Computed values

PET-MAD-S 1.6 (machine-learned potential) predicts that InGa₃Sb₄ (P-4m2) has an average volume per atom of 30.4 Å^3/atom.
DFT-r2SCAN gives a 2D slab of GeSnS₂Se₂ (uniaxially strained by -2.4% along a shortest lattice vector) an electron affinity (EA) of 5.58 eV.
PBE+U gives EuPd2Zn2Al (P6/mmm) an enthalpy of formation of -0.61 eV/atom.
MACE-MPA-0 (machine-learned potential) predicts that Li₈HfO₆ (R-3) (+2% [0001] uniaxial strain) has an average volume per atom of 9.2 Å^3/atom.
GW (G₀W₀@PBE) predicts that B1 strontium monoselenide (biaxial ε∥ = +2%, (001) plane) has a computed lowest direct bandgap of 4.172 eV. Experiment gives unstrained SrSe (NaCl structure, Fm-3m) a smallest direct gap of 4.47 eV (2 K, at X).
DFT-PBEsol gives Ta₂W₂CN₃ (Imm2) a mean density of states in a window of roughly ±0.2 eV centred on EF of 0.261 states/eV per atom.
AM05 gives PdHgPb4 (I422) (+2% uniaxial strain along [001], other dimensions held) a mean density of states in a window of roughly ±0.2 eV centred on EF of 0.407 states/eV per atom, an E(ε) − E(0) of 2.647 meV atom⁻¹ and a σ (uniaxial, tension positive) of 1.661 GPa.
DFT (LDA) gives ScPb₂NbO₆ (Amm2) a computed energy band gap of 2.78 eV. In experiments on ScPb2NbO6 (alloy, Pm-3m), the band gap is 3.2 eV (optical absorption edge).
DFT-r2SCAN predicts that cubic perovskite KSnI3 (Pm-3m) has an enthalpy of formation of -1.06 eV/atom.
DFT-PBEsol gives Na6BiSbO8 (P2) (-4.5% biaxial strain in the (100) plane) a me* of 0.43 mₑ.
PBE+D4 gives magnesium diiodide (R-3m) (biaxial ε∥ = -0.8%, (0001) plane) an average volume per atom of 33.4 Å^3/atom. When unstrained MgI2 (P-3m1) is measured, the volume is 34.18 Å³/atom (150 K, diffraction).
DFT-r2SCAN predicts that InGaN2 (P3m1) has an average volume per atom of 13.5 Å^3/atom.
DFT-PBEsol gives Hg₂AsBr (P3m1) an enthalpy of formation of -0.15 eV/atom.
PBE+D3(BJ) gives TaW₃S₄Se₄ (P3m1) (-0.5% [1-100] uniaxial strain) an average volume per atom of 18.9 Å^3/atom.
DFT-PBEsol gives Al₁₂As₉SbP₂ (Pm) (biaxial ε∥ = +1.2%, (010) plane) (remark: doubtful: it includes the strain energy of another functional's geometry) an E(ε) − E(0) of 7.142 meV atom⁻¹.
DFT-PBE predicts that wurtzite InN (P63mc) has an average volume per atom of 16.0 Å^3/atom. Experiment gives it a volume of 15.39 Å³/atom (diffraction).
rev-vdW-DF2 predicts that PbSnO2 (P4mm) (+1.5% uniaxial strain along [110]) has a computed energy band gap of 0.80 eV.
PET-OMat-S (machine-learned potential) gives AgAuSn₈ (C222) a Hill shear modulus of 7.84 GPa and a polycrystalline Young's modulus (Hill) of 22.32 GPa.
revPBE+D3(BJ) gives AlB₃N₃P (Pmm2) (remark: doubtful) a me* of 0.61 mₑ.
DFT-PBEsol predicts that Ti₂NbC₂N (I4mm) (-4.5% [100] uniaxial strain) has an average volume per atom of 9.9 Å^3/atom.
DFT-PBEsol gives cubic diamond (carbon) (biaxial ε∥ = +3%, (001) plane) an E(ε) − E(0) of 34.84 meV atom⁻¹ and an average in-plane stress (σxx + σyy)/2 (tensile > 0) of 31.52 GPa.
PET-MAD-S 1.6+D3(BJ) (machine-learned potential) predicts that In₂Ga₃As₅ (R3m) has an average volume per atom of 24.7 Å^3/atom.
PET-MAD-S 1.6 (machine-learned potential) predicts that ZrTiGe₂ (Amm2) has an average volume per atom of 17.5 Å^3/atom.
DFT-PBE gives B2 MnZn a mean density of states in a window of roughly ±0.4 eV centred on EF of 0.597 states/eV per atom and a maximum atom-resolved spin moment of 3.342 μ_B. In experiments on Mn0.50Zn0.50 (alloy, β1, CsCl type, Pm-3m), the ordered moment is 3.4 μB (for Mn, canted, total Mn moment, neutron diffraction).
vdW-DF-cx gives monoclinic LiYO₂ (remark: doubtful) a hole conductivity effective mass (directional harmonic mean) of 1.451 mₑ.
rigid-ion Morse (force field) predicts that Mn₂ZrTiO₆ (R3) (remark: not the ground state) has a c44 of 51.15 GPa, a Poisson's ratio (Hill) of 0.294, a longitudinal sound speed in the polycrystalline material of 6.889 km/s, a transverse acoustic velocity vT in polycrystalline form of 3.720 km/s and a Debye temperature ΘD from the average sound velocity of 541.1 K.
DFT-PBE gives vanadium(IV) oxide (P2₁/c) a mean density of states in a window of roughly ±0.4 eV centred on EF of 0.414 states/eV per atom, a spin polarisation of the electronic states near the Fermi level of 95.32 %, a Hill shear modulus of 97.80 GPa, a polycrystalline Young's modulus (Hill) of 254.1 GPa, a Poisson's ratio (Hill) of 0.299 and a longitudinal sound speed in the polycrystalline material of 8.329 km/s.
SevenNet-0 (machine-learned potential) predicts that NiTi₂S₂Se₂ (C2/m) (remark: without LO-TO splitting) has an ω_max(Γ) of 322 cm⁻¹.
DFT-r2SCAN predicts that Ca2SiO4 (P21/c) has a computed energy band gap of 5.46 eV.
DFT-PBEsol gives MnFeCoNi (Amm2) (remark: doubtful: it includes the strain energy of another functional's geometry) an enthalpy of formation of 0.07 eV/atom.
PET-OMAD-S (machine-learned potential) gives HfV₃Si₈ (Amm2) a lowest optical phonon frequency at Γ (imaginary shown as negative) of 138.4 cm⁻¹.
DFT-PBE predicts that Ba₂Sb₂O₅ (P2₁/c) (under biaxial strain of +2% in the (001) plane, other dimensions fixed) (remark: doubtful) has a hole conductivity effective mass (directional harmonic mean) of 1.492 mₑ.